Formula	Symmetry	Case	Theory	Theoretical VBM–CBM gap [eV]	observed
Fe13CoIr2	P4/mmm, no. 123	-	r2SCAN+rVV10	0.00	-
SnF3	Fm-3m, no. 225	-	mTASK	4.73	-
AgHg2AlS4	I-42m, no. 121	(100) facet, 5.8 Å slab	DFT (LDA)	1.91	-
BaO3	Aea2, no. 41	(010) facet, 14.3 Å slab	HSEsol+SOC	4.21	-
Ru2Co2NiAl5	-	(11-20) film, about 8 Å thick (on the ordered crystal's own axes), with Si for the outermost Al	hybrid DFT (HSE06)	0.00	-
Co2Ir3Al5	C2/m, no. 12	-	hybrid DFT (HSE06)	0.00	-
FeCo3Ni8	P-31m	(10-10) surface, 3.7 Å film	GAM	0.00	-
chromium diboride (CrB2)	R-3m, no. 166	(11-20) facet, 5.8 Å slab	DFT (r2SCAN)	0.00	bulk CrB2 (P6/mmm): band gap 0 eV (a metal, no gap)